Q: What does r2SCAN+rVV10 give for YMgSb2 (space group P4/nmm)?
A: The intraband plasma frequency is 3.29 eV, the √⟨v_F²⟩ is 6.25 ×10⁵ m/s, the product of electrical resistivity ρ and carrier mean free path λ is 33.6 ×10⁻¹⁶ Ω m², the plasma frequency along the direction where it is lowest is 1.44 eV, the largest principal value of ω_p is 3.90 eV and the ρλ product along the best axis is 24.3 ×10⁻¹⁶ Ω m².

Q: What does r2SCAN+rVV10 with HSE06 band edges give for monolayer PbI2 on Tl(10-10) (remark: this method failed a lab check: a barrier's change between two contacts, against spectra)?
A: The electron barrier height is -0.509 eV.

Q: What does r2SCAN + spin-orbit coupling give for n-type carriers in ordered BaSr1.5Ca0.5MgSi2O8 (space group Pm, no. 6)?
A: The max. power factor/τ (Seebeck magnitude ≥ 100 μV/K, T = 900 K) is 17 ×10¹⁰ W/(m K² s).

Task: estimate the r2SCAN + spin-orbit coupling result for TiV2Ga (space group Cmcm, no. 63).
Answer: orbital moment μ_L of Ti for spins parallel to [1 0.07 0.44] -0.006 μB and orbital moment μ_L of Ti for spins parallel to [−0.84 0.05 1] -0.003 μB

Task: estimate the r2SCAN + spin-orbit coupling result for BiTeSe3 (space group P21/m) (remark: The undoped crystal's own electrons and holes change the coefficient by 10 μV/K or more up to 10²¹ per cm³ at 300 K, up to 10²¹ at 600 K and up to 10²¹ at 900 K, and the second set's often at heavier doping and lower temperature too. Those values, of which some even have their sign reversed, hang on the overlap, and on giving electrons and holes the same relaxation time. r2SCAN can close a real gap. HSE06 gives these bands no gap).
Answer: thermoelectric power of the undoped crystal along its least conducting principal axis at 300 K -8 uV/K

Task: estimate the r2SCAN+rVV10 with HSE06 band edges result for the cubic Ir(110)/cubic antiperovskite Sr3BiN(110) contact (remark: this method failed a lab check: a barrier's change between two metals on one substrate).
Answer: hole barrier height 0.31 eV

Q: What does r2SCAN+U with HSE06's shift give for Si0.66Al0.18La0.16O0.58N0.83 glass (remark: a learned potential made the glass)?
A: The calculated E_Tauc is 4.399 eV and the refractive index at 633 nm is 1.944.

Q: What does r2SCAN with HSE06 band edges give for Se_O in c-indium oxide (remark: further charges may be stable)?
A: The transition level (+4/+2) above E_v is 1.10 eV, the transition level (+4/+2) below E_c is 1.49 eV, the transition level (+2/0) above E_v is 1.65 eV and the transition level (+2/0) below E_c is 0.95 eV.

Q: What does DFT (r2SCAN) give for Hf2AuSi2 (space group P4/mbm, no. 127)?
A: The electric field gradient V_zz at Au is -6.20 ×10²¹ V/m² and the EFG asymmetry parameter η at the Au site is 0.00.

Q: What does HSE06 + spin-orbit coupling give for Sr3In4Pb (space group Cmcm, no. 63)?
A: The intrinsic Seebeck coefficient along the b axis at 600 K is 2 uV/K and the intrinsic Seebeck coefficient along the b axis at 900 K is -1 uV/K.

Task: estimate the r2SCAN + spin-orbit coupling result for ZrCoNi (space group Imma, no. 74).
Answer: magnetocrystalline anisotropy constant 0.10 MJ/m³ and MAE 0.027 meV per magnetic atom

Task: estimate the r2SCAN with HSE06 band edges result for W_i in delta-tungsten trioxide (Δμ at the growth limit of lowest defect ΔH_f) (remark: further charges may be stable).
Answer: energy of formation for net charge +6 with the electron chemical potential at the VBM -14.02 eV

Q: What does DFT-PBEsol give for orthorhombic ZnSb (space group Pbca)?
A: The ΔE_f is 0.00 eV per atom.
In the lab, it shows a formation enthalpy of -15 kJ/mol (298 K, thermochemical tables).

Task: estimate the DFT (r2SCAN) result for the Mössbauer hyperfine parameters of 189Os in Zr4Os2C (space group Fd-3m, no. 227).
Answer: nuclear quadrupole coupling constant of osmium -4.93 mm/s, electric field gradient V_zz at Os -6.93 ×10²¹ V/m² and EFG asymmetry parameter η at the Os site 0.00

Q: What does r2SCAN+rVV10 give for MnIrTe4 (space group P2/m, no. 10)?
A: The electric field gradient V_zz at Ir is 7.24 ×10²¹ V/m² and the EFG asymmetry parameter η at the Ir site is 0.98.

Task: estimate the DFT (r2SCAN) result for CaLa2Au (space group P4mm, no. 99).
Answer: average Ca Bader charge 1.25 e, average La Bader charge 0.25 e and average Au Bader charge -1.74 e

Task: estimate the r2SCAN + spin-orbit coupling result for MgMnWO6 (space group P4_2nm, no. 102).
Answer: orbital contribution to the Mn magnetic moment with spins oriented along the c axis -0.017 μB

Q: What does DFT (r2SCAN) give for SnO(SO4) (space group C2/c, no. 15) (T = 300 K)?
A: The cutoff frequency for 50% of the phonon heat transport is 66 1/cm and the cutoff frequency for 90% of the phonon heat transport is 230 1/cm.

Q: What does r2SCAN+rVV10 give for RbAs (space group P2_12_12_1, no. 19)?
A: The Rb RMS displacement per axis at 298 K is 0.177 Å and the As RMS displacement per axis at 298 K is 0.141 Å.

Q: What does hybrid DFT (HSE06) give for Nd2Ti2O5S2 (space group I4/mmm)?
A: The thermoelectric power of the undoped crystal at 900 K with density-of-states scattering is -57 uV/K.

Q: What does DFT (r2SCAN) give for the Mössbauer hyperfine parameters of 193Ir in Y2IrPd3Ge4 (space group P-4m2, no. 115)?
A: The Ir Mössbauer ΔE_Q is -1.54 mm/s, the electric field gradient V_zz at Ir is -9.97 ×10²¹ V/m² and the EFG asymmetry parameter η at the Ir site is 0.00.

Q: What does r2SCAN + spin-orbit coupling give for SrNb2O4 (space group Pbcm, no. 57)?
A: The intrinsic carrier concentration at 600 K is 2.8e+14 cm^-3.

Q: What does r2SCAN + spin-orbit coupling give for La2Mg2Co15 (space group R-3m, no. 166)?
A: The magnetocrystalline anisotropy constant is 1.56 MJ/m³, the MAE is 0.17 meV per magnetic atom, the anisotropy field is 3.7 T, the magnetic hardness parameter √(K/(μ₀M_s²)) is 1.31 and the theoretical maximum energy product is 229 kJ/m³.

Task: estimate the r2SCAN+rVV10 result for Ba6Au2Ga (space group Fmmm).
Answer: NN Ba–Au separation 3.38 Å and NN Ba–Ga separation 3.43 Å

Q: What does r2SCAN + spin-orbit coupling give for MnFe2Sn3 (space group Cmmm)?
A: The orbital contribution to the Mn magnetic moment with spins oriented along the a axis is 0.027 μB, the orbital contribution to the Fe magnetic moment with spins oriented along the a axis is 0.068 μB, the orbital magnetic moment of manganese with spins along the b axis is 0.013 μB and the orbital magnetic moment of iron with spins along the b axis is 0.071 μB.

Task: estimate the r2SCAN with HSE06 band edges result for Cd_i in ordered Cd0.25Zn0.75O (space group Pmn2_1, no. 31) (Δμ at the growth limit of lowest defect ΔH_f) (remark: further charges may be stable).
Answer: energy of formation for net charge +2 with the electron chemical potential at the VBM -1.33 eV, energy of formation for net charge +1 with the electron chemical potential at the VBM 0.57 eV and energy of formation for net charge 0 with the electron chemical potential at the VBM 2.53 eV

Task: estimate the HSE06 + spin-orbit coupling result for holes in ZnTe (space group P63mc).
Answer: Seebeck coefficient α for a doping density of 1e+18/cm³ at 300 K 449 uV/K, Seebeck coefficient α for a doping density of 1e+19/cm³ at 300 K 255 uV/K and Seebeck coefficient α for a doping density of 1e+20/cm³ at 300 K 92 uV/K

Task: estimate the DFT (r2SCAN) result for SrPd2Pt3 (space group P6/mmm, no. 191).
Answer: magnitude of the Pd quadrupole coupling constant 53.2 MHz, highest NQR transition frequency for Pd 16.0 MHz, electric field gradient V_zz at Pt -12.4 ×10²¹ V/m² and EFG asymmetry parameter η at the Pt site 0.79

Task: estimate the DFT (r2SCAN) result for CdSiP2 (space group I-42d).
Answer: polaron-renormalized hole effective mass 0.40 m₀

Task: estimate the DFT (r2SCAN) result for Ca2Ir3PtGa4 (space group P-4m2).
Answer: electric field gradient V_zz at Pt 27.8 ×10²¹ V/m² and EFG asymmetry parameter η at the Pt site 0.00

Q: What does r2SCAN+rVV10 with HSE06 band edges give for interstitial Ba in BaBi2O4 (space group C2/m) (in the growth that favours it most) (remark: further charges may be stable)?
A: The formation energy (E_F = E_g/2) is 3.32 eV.

Task: estimate the DFT (r2SCAN) result for Ag_i in O71.43Ta28.57 glass (⟨…⟩ over sites) (remark: the same calculation in HSE06 failed its lab check; a learned potential made the glass).
Answer: triple donor level (+3/+2) above E_v 0.11 eV, double donor level (+2/+1) above E_v 0.49 eV, donor level (+1/0) above E_v 3.69 eV, acceptor level (0/−1) above E_v 3.54 eV, transition level (+3/+1) above E_v 0.30 eV and transition level (+1/−1) above E_v 3.61 eV